D019 ZrNi3 (P63/mmc): calculated and measured properties

Lattice constant a
- calculated, GGA-PBEsol: 5.236 Å
- calculated, r²SCAN: 5.265 Å
- lab: 5.327 Å (Ni3Sn type, powder, X-ray diffraction)
- lab: 5.309 Å (diffraction)

Volume
- calculated, r²SCAN: 12.82 Å³/atom
- calculated, PET-OMat-S (machine-learned potential): 13.07 Å³/atom
- calculated, PW91: 13.2 Å³/atom
- calculated, BEEF-vdW: 13.4 Å³/atom
- calculated, GGA-PBE: 13.19 Å³/atom
- calculated, EAM (force field): 12.82 Å³/atom
- calculated, GGA-PBEsol: 12.62 Å³/atom
- lab: 13.27 Å³/atom (diffraction)
- lab: 13.13 Å³/atom (diffraction)

Lattice constant c
- calculated, GGA-PBEsol: 4.251 Å
- calculated, r²SCAN: 4.267 Å
- lab: 4.321 Å (Ni3Sn type, powder, X-ray diffraction)
- lab: 4.303 Å (X-ray diffraction)

Density
- calculated, r²SCAN: 8.65 g/cm³
- calculated, BEEF-vdW: 8.28 g/cm³
- calculated, GGA-PBEsol: 8.791 g/cm³
- calculated, GGA-PBE: 8.42 g/cm³
- lab: 8.3 g/cm³